Simulation summary

When Zr4Ti3N7 (zirconium titanium nitride) (space group C2/m, monoclinic) is calculated with MACE-MPA-0 (machine-learned potential), the bulk modulus is 251 GPa. We ran PBE+D3(BJ) on lithium magnesium germanate (Li2MgGeO4) (space group C2/m, monoclinic) and found that its mean electron effective mass is 0.41 electron masses. We ran PET-OMAD-S (machine-learned potential) on cubic perovskite MoCaO3 (space group Pm-3m, cubic) (at 12 GPa) and found that its lowest optical phonon at the zone centre (negative if imaginary) is -30.70 cm⁻¹. We ran PBE on ZnCd3SSe3 (space group Pm, monoclinic) (remark: doubtful) and found that its formation energy is -0.6 eV per atom. We ran PBE on TiGeO4 (space group Cmmm) (+2% biaxial strain in the (100) plane, other dimensions held) and found that its lowest optical phonon at the zone centre (negative if imaginary) is -54.62 cm⁻¹. Experiment gives unstrained Fe (Im-3m) a volume of 11.78 Å³/atom (298 K, diffraction). When hcp iron (+1.5% biaxial strain in the (0001) plane) is calculated with PBE, the volume is 10 Å³ per atom. When calcium bromide (CaBr2) (space group P-3m1, trigonal) is calculated with HSE06, the calculated smallest direct gap is 5.729 eV. We ran PET-OMat-S (machine-learned potential) on Nb2TaPdSi4 (space group Pm) (remark: without LO-TO splitting) and found that its highest zone-center phonon frequency is 370 cm⁻¹. When cubic Laves phase Au2Na is calculated with SCAN, the density of states within about 0.2 eV of the Fermi level is 0.223 states/eV per atom. As measured, SrTl (Pm-3m) has a volume of 32.92 Å³/atom (diffraction). We ran MACE-MPA-0 (machine-learned potential) on intermetallic SrTl (space group Pm-3m, cubic) and found that its volume is 35 Å³ per atom. We ran PBEsol on niobium tetratelluride (NbTe4) (space group P4/mcc, tetragonal) and found that its bulk modulus is 39 GPa. When W0.5Mo0.5S2 (alloy, P63/mmc) is measured, the smallest direct gap is 1.86 eV (300 K, A exciton transition energy, exciton binding not added). We ran PBE0@PBE on ordered W0.5Mo0.5S2 (space group P-6m2, hexagonal) and found that its calculated smallest direct gap is 2.926 eV.